DFT results

## MgVI3Br (C2/m, monoclinic)
HSE06+D3(BJ) results
remark: doubtful
m_e*: 0.50 m₀

## ScRhS (F-43m)
SCAN+rVV10 results
E_form: -1.17 eV atom⁻¹

## MgAg2GeSe4 (I-4, tetragonal), +1.6% uniaxial strain along [100]
HSE06 hybrid DFT results
calculated E_g^dir: 1.584 eV
energy relative to the unstrained structure: 0.598 meV atom⁻¹
axial stress under uniaxial loading (tensile positive): 0.465 GPa

## SrCa3Se8 (P2)
OFR2 results
E_form: -1.37 eV atom⁻¹

## SnZr3STe7 (P3m1, trigonal)
r²SCAN+rVV10 results
wavenumber of the lowest-lying optical phonon at the Brillouin zone centre (negative if imaginary): 13.91 cm^-1

## Au2AgGa (P4/mmm, tetragonal)
DFT-LDA results
calculated E_gap: 0.00 eV

## Rb2SCl6 (Fm-3m, cubic), +1% uniaxial strain along [111]
r2SCAN meta-GGA results
average volume per atom: 27.5 Å³ per atom

## SrNbNO2 (I4cm, tetragonal)
HSE06 hybrid DFT results
calculated E_gap: 2.78 eV
measured: SrNbNO2 (perovskite, I4/mcm): band gap = 1.8 eV (powder, UV-vis diffuse reflectance spectroscopy)